hexagonal Mg4IrAuIn2 [P-6m2] | MACE-MPA-0 (machine-learned potential) (remark: without LO-TO splitting) | top zone-centre optical mode 303 cm^-1
orthorhombic Fe5In [Cmmm] | MACE-MPA-0 (machine-learned potential) (remark: without LO-TO splitting) | top zone-centre optical mode 280 cm^-1
orthorhombic Ni3GeSi2 [Pmm2] | PET-OMat-S (machine-learned potential) (remark: doubtful; without LO-TO splitting) | top zone-centre optical mode 412 cm^-1
hexagonal lanthanum titanium trioxide [P63/mmc] | SevenNet-0 (machine-learned potential) | atomic volume 14.6 Å^3/atom [measured: LaTiO3 (Pm-3m): volume = 12.05 Å³/atom (diffraction)]
cubic Ru7Cu [Fm-3m] | r2SCAN meta-GGA | atomic volume 13.4 Å^3/atom
monoclinic molybdenum ditelluride [C2/m] | HSE06 hybrid DFT | D(E) averaged from about 0.2 eV below to about 0.2 eV above E_F 0.136 states/eV per atom
monoclinic HgZn3SSe3 [Cm] | r2SCAN meta-GGA | shortest Zn–X distance (X in the first shell) 2.341 angstrom | longest center-to-vertex distance in the Zn coordination polyhedron 2.481 angstrom
tetragonal GaSnBi [I4mm], (100)-plane biaxial strain: +1%, cell clamped out of plane | rev-vdW-DF2 | D(E) averaged from about 0.2 eV below to about 0.2 eV above E_F 0.527 states/eV per atom | average Fermi velocity 10.37 10⁵ m/s
trigonal VZr3Se5Te3 [P3m1], lattice parameters set to VPt3Se5Te3 values | HSE06 hybrid DFT | maximum site-projected spin moment 1.944 μ_B
Mg3CdHf4Pd6 [Pm] | MS1 (remark: doubtful: it includes the strain energy of another functional's geometry) | formation energy per atom -0.56 eV atom⁻¹
MgSc2SiN4 [I-42m], on the lattice of MgGa2SiN4 | GGA-PBEsol | harmonic average of the effective mass of holes over crystal directions 2.323 m0 | elastic stiffness constant C11 300.5 GPa | elastic stiffness constant C12 231.3 GPa | elastic stiffness constant C13 248.5 GPa | elastic stiffness constant C33 231.5 GPa
orthorhombic HfAu5 [Cmmm] | r2SCAN+rVV10 | D(E) averaged from about 0.2 eV below to about 0.2 eV above E_F 0.409 states/eV per atom
MgSc2N [P63/mmc] | r2SCAN meta-GGA | atomic volume 17.9 Å^3/atom
orthorhombic Na2SiSe3 [Cmc21] | GGA-PBEsol | effective mass of electrons 0.28 m0
trigonal Ta2TiSi2C5 [P3m1], ordered, space group P3m1, 20% unlike pairs | OFR2 | D(E) averaged from about 0.4 eV below to about 0.4 eV above E_F 0.330 states/eV per atom
monoclinic C14H24Pb2 [C2/m] | r2SCAN+rVV10 (remark: doubtful) | harmonic average of the effective mass of holes over crystal directions 3.152 m0
triclinic C8H12Cl4N4O2V2 [P-1], P = 1 GPa | rVV10 | magnetic moment 0.06 μB per atom
cubic Ca2NiO4 [Fd-3m], lattice parameters set to Sr2NiO4 values | PBEsol+U | magnetic moment 0.57 μB per atom
monoclinic MgLaIrGe2 [C2] | optPBE-vdW (remark: doubtful: it includes the strain energy of another functional's geometry) | formation energy per atom -0.65 eV atom⁻¹
orthorhombic BaSrMg2Ag2 [Fmm2] | GGA-PBEsol | atomic volume 28.9 Å^3/atom
hexagonal YLiO2 [P63/mmc] | DFT-LDA | atomic volume 14.4 Å^3/atom [measured: YLiO2 (P21/c): volume = 12.87 Å³/atom (diffraction)]
BaSr2CaZr2Ti2O12 [R3m] | TASK | calculated direct gap E_g,dir 3.490 eV
orthorhombic Ta3C [Cmcm], lattice parameters set to V3C values | r2SCAN meta-GGA | D(E) averaged from about 0.2 eV below to about 0.2 eV above E_F 0.369 states/eV per atom
monoclinic HfZrTiTe6 [Cm], ε = +2% along [010], all other strain components zero | v2-sregTM | D(E) averaged from about 0.2 eV below to about 0.2 eV above E_F 0.317 states/eV per atom
orthorhombic NbWRu2Co2 [Imm2] | DFT-LDA | D(E) averaged from about 0.2 eV below to about 0.2 eV above E_F 1.549 states/eV per atom | maximum site-projected spin moment 0.001 μ_B
monoclinic Ag5Tl3 [C2/m] | r2SCAN meta-GGA (remark: doubtful: the cells may differ in a second way, such as a distortion that only some of them made, so their differences needn't come from the stated change) | mass density 11.30 g/cc | mean nearest-neighbour distance 2.917 angstrom | unit cell dimension a 10.33 angstrom | b-axis lattice constant 3.401 angstrom | lattice parameter c 10.18 angstrom | lattice angle β of the conventional cell 108.7 deg
Ti9O17 [P-1], -2% biaxial strain in the (010) plane | GGA-PBEsol | atomic volume 10.1 Å^3/atom [measured: unstrained Ti9O17 (P-1): volume = 10.53 Å³/atom (diffraction)]
tetragonal Co6PtPd [P4/mmm], +1.2% [110] uniaxial strain | GGA-PBEsol | unit cell dimension a 3.622 angstrom | lattice parameter c 7.137 angstrom | mass density 11.62 g/cc | mean nearest-neighbour distance 2.539 angstrom | shortest Pt–X distance (X in the first shell) 2.546 angstrom | longest center-to-vertex distance in the Pt coordination polyhedron 2.576 angstrom
orthorhombic ScMnGe [Pnma] | vdW-DF-cx | D(E) averaged from about 0.4 eV below to about 0.4 eV above E_F 0.825 states/eV per atom | maximum site-projected spin moment 2.409 μ_B
gamma-tellurium dioxide, ε = +2% along [001], all other strain components zero | HSE06+BSE | reflectance at 589 nm 16.05 % | refractive index at a wavelength of 589 nm 2.337 [measured: unstrained TeO2 (phase not stated): refractive index = 2.26 (single crystal, at 630 nm, anomalous Bragg diffraction geometry)]
cubic AsCu3 [Pm-3m] | GGA-PBEsol | mass density 8.712 g/cc | mean nearest-neighbour distance 2.616 angstrom | unit cell dimension a 3.699 angstrom | avg. NN distance at the As site (12 neighbors) 2.616 angstrom [measured: AsCu3 (domeykite, I-43d): density = 7.86 g/cm³ (calculated from X-ray cell)]
trigonal NbMo2O8 [P-3m1] | rev-vdW-DF2 | atomic volume 15.8 Å^3/atom